First-principles data

PBEsol predicts that WMo2Pt (space group P4/mmm) has a density of states within about 0.2 eV of the Fermi energy of 0.802 states/eV per atom, an average electron speed at the Fermi level of 6.057 10⁵ m/s, a Hill-averaged shear modulus G_H of 130.6 GPa, a polycrystalline Young's modulus (Hill) of 342.0 GPa, a second-order elastic constant C11 of 403.0 GPa and a second-order elastic constant C12 of 248.8 GPa.

B3LYP gives half-Heusler titanium cobalt antimonide (space group F-43m) (under 4 GPa) a calculated band gap of 2.04 eV.

r2SCAN+D4 gives Ga2AlBN4 (space group P-42m) a CBM effective mass of 0.29 m₀.

HSE06 gives frankdicksonite (barium fluoride) (under 10 GPa) a calculated minimum vertical band gap of 9.617 eV. As measured, BaF2 (Fm-3m) at ambient pressure has a smallest direct gap of 11.0 eV (far-UV reflectance).

PBEsol predicts that LaMgBN (space group P4/nmm) has a density of states within about 0.2 eV of the Fermi energy of 0.342 states/eV per atom, a Hill-averaged shear modulus G_H of 56.65 GPa, a polycrystalline Young's modulus (Hill) of 142.7 GPa, a second-order elastic constant C11 of 141.9 GPa, a second-order elastic constant C12 of 97.32 GPa and a second-order elastic constant C13 of 39.75 GPa.

PBEsol gives HfSiC2 (space group P3m1) (-0.8% uniaxial strain along [1-100]) a calculated minimum vertical band gap of 1.268 eV.

PET-OMAD-S (machine-learned potential) gives alpha-LiGaO2 (space group R-3m) a bulk modulus of 131 GPa.

r2SCAN gives Zr2TaC3 (space group P-3m1) a ρλ product along [001] of 13.68 10⁻¹⁶ Ω m².

PET-OMAD-S (machine-learned potential) gives ordered Ga0.5Al0.5P (space group P3m1) a mean atomic volume of 20.3 A^3/atom.

optB88-vdW predicts that D022 NbAl3 (space group I4/mmm) (+2% uniaxial strain along [110], other dimensions held) has a density of states within about 0.2 eV of the Fermi energy of 0.130 states/eV per atom.

PBEsol gives ordered Sc0.5Al0.5N (space group P3m1) a lowest q = 0 optical phonon frequency ν_opt (minus sign if imaginary) of 208.8 cm^-1, a lattice thermal conductivity at 300 K, averaged over x, y and z of 68.65 W/(m K), a lattice thermal conductivity perpendicular to the c axis at 300 K of 73.48 W/(m K), a c-axis phonon thermal conductivity κ_ph at T = 300 K of 58.99 W/(m K) and an orientation-averaged phonon thermal conductivity at 300 K for isotopically pure material of 68.68 W/(m K).

r2SCAN gives CsCl-type MgPd ((001) biaxial strain, ε_∥ = +2%, ε_⊥ = 0) a mean NN distance of 2.771 Å, a minimum first-shell distance around Pd of 2.771 Å and a first-shell Pd bond distance (max.) of 2.771 Å.